KBa₂O₆I in R-3, +1.6% [11-20] uniaxial strain by HSE06 (remark: doubtful: the cells may differ in a second way, such as a distortion that only some of them made, so their differences needn't come from the stated change) -> unit-cell parameter c 14.67 Å, minimum distance from Ba to its nearest neighbors 2.715 Å, longest Ba bond length in the first coordination shell 3.445 Å, mean ε_trans -0.498 %
ZrMn₂Pd₉ in P4/mmm, +2.4% [100] uniaxial strain by PBEsol -> unit-cell parameter c 11.52 Å, ρ 10.80 g/cm3, ⟨d_NN⟩ 2.714 Å, minimum distance from Pd to its nearest neighbors 2.677 Å, longest Pd bond length in the first coordination shell 2.813 Å, mean ε_trans -0.883 %
Mg₃LiCu₂ in P4/mmm by r2SCAN (remark: doubtful) -> unit-cell parameter c 10.11 Å
MoMnAs in P4/nmm, +1.5% uniaxial strain along [100] by PBEsol -> unit-cell parameter c 6.333 Å, ρ 8.304 g/cm3, ⟨d_NN⟩ 2.513 Å, minimum distance from Mn to its nearest neighbors 2.450 Å, longest Mn bond length in the first coordination shell 2.785 Å, mean ε_trans -0.643 %
BaCa2NP in P4/mmm, at 6 GPa by r2SCAN (remark: doubtful) -> unit-cell parameter c 5.156 Å
Na2SeS in P63mc, +1.6% biaxial strain in the (10-10) plane by HSE06 -> unit-cell parameter c 10.69 Å, ρ 2.676 g/cm3, ⟨d_NN⟩ 2.604 Å, minimum distance from S to its nearest neighbors 2.287 Å, longest S bond length in the first coordination shell 2.287 Å, lattice strain perpendicular to the (10-10) planes -1.075 %
Ta2VO6 in P42/mnm, +1% biaxial strain in the (100) plane by r2SCAN (remark: not the ground state) -> unit-cell parameter c 9.217 Å, ρ 8.048 g/cm3, ⟨d_NN⟩ 2.004 Å, minimum distance from O to its nearest neighbors 1.985 Å, longest O bond length in the first coordination shell 2.123 Å, lattice strain perpendicular to the (100) planes -1.244 % [measured: unstrained Ta2VO6 (trirutile, P42/mnm): a = 4.758, c = 9.159 Å]
Li2MnSnSe4 in I-4, +1.5% biaxial strain in the (110) plane by r2SCAN -> unit-cell parameter c 11.69 Å, ρ 4.026 g/cm3, ⟨d_NN⟩ 2.550 Å, minimum distance from Li to its nearest neighbors 2.551 Å, longest Li bond length in the first coordination shell 2.619 Å, lattice strain perpendicular to the (110) planes -1.243 % [measured: unstrained Li2MnSnSe4 (orthorhombic): density = 4.126 g/cm³ (X-ray density)]
Tl₅AuO₂Se in P4/mmm by r2SCAN (remark: doubtful: two programs disagree under PBEsol) -> unit-cell parameter c 9.356 Å
1T-SnSe₂, -0.75% biaxial strain parallel to (10-10) by HSE06+D3 -> unit-cell parameter c 6.373 Å, ρ 5.755 g/cm3, ⟨d_NN⟩ 2.693 Å, minimum distance from Sn to its nearest neighbors 2.693 Å, longest Sn bond length in the first coordination shell 2.705 Å, lattice strain perpendicular to the (10-10) planes 0.246 % [measured: unstrained SnSe2 (1T, CdI2-type, P-3m1): c = 6.137 Å (powder, X-ray diffraction); unstrained SnSe2 (trigonal, P-3m1): density = 6.01 g/cm³]
tetragonal AgGaS₂, +2% [100] uniaxial strain by HSE06 -> unit-cell parameter c 10.35 Å, ρ 4.605 g/cm3, ⟨d_NN⟩ 2.361 Å, minimum distance from Ga to its nearest neighbors 2.289 Å, longest Ga bond length in the first coordination shell 2.293 Å, mean ε_trans -0.796 % [measured: unstrained AgGaS2 (chalcopyrite, I-42d): a = 5.755, c = 10.28 Å (298 K), density = 4.72 g/cm³ (X-ray)]
C₂₁H₁₂OS₂ in P2/c by r²SCAN+D3(BJ) (remark: doubtful: two programs disagree under rVV10) -> unit-cell parameter c 6.888 Å [measured: a = 16.974, b = 6.496, c = 7.115 Å (single crystal, 293 K, single-crystal X-ray diffraction, on the paper's own axes)]
CeNi₂P₂ in I4/mmm, -1.6% biaxial strain parallel to (100) by r2SCAN -> unit-cell parameter c 9.177 Å, ρ 7.507 g/cm3, ⟨d_NN⟩ 2.399 Å, minimum distance from P to its nearest neighbors 2.249 Å, longest P bond length in the first coordination shell 2.308 Å, lattice strain perpendicular to the (100) planes 1.161 %
TeO₂F₂ in P4/mmm by r²SCAN+D3(BJ) (remark: doubtful: two programs disagree under rev-vdW-DF2) -> unit-cell parameter c 6.366 Å
beta-USi2 in P6/mmm, +2% biaxial strain in the (10-10) plane by PBEsol -> unit-cell parameter c 3.831 Å, ρ 9.202 g/cm3, ⟨d_NN⟩ 2.514 Å, minimum distance from U to its nearest neighbors 2.955 Å, longest U bond length in the first coordination shell 3.024 Å, lattice strain perpendicular to the (10-10) planes -1.890 % [measured: unstrained USi2 (P6/mmm): a = 4.028, c = 3.852 Å (X-ray diffraction); unstrained USi2 (β, hexagonal, P6/mmm): density = 9.25 g/cm³ (theoretical density)]
BaNiO₃ in P6₃mc, -1% biaxial strain parallel to (10-10) by PBEsol -> unit-cell parameter c 4.743 Å, ρ 6.354 g/cm3, ⟨d_NN⟩ 2.048 Å, minimum distance from Ba to its nearest neighbors 2.770 Å, longest Ba bond length in the first coordination shell 3.453 Å, lattice strain perpendicular to the (10-10) planes 0.553 % [measured: unstrained BaNiO3 (P63mc): c = 4.832 Å (powder, hexagonal)]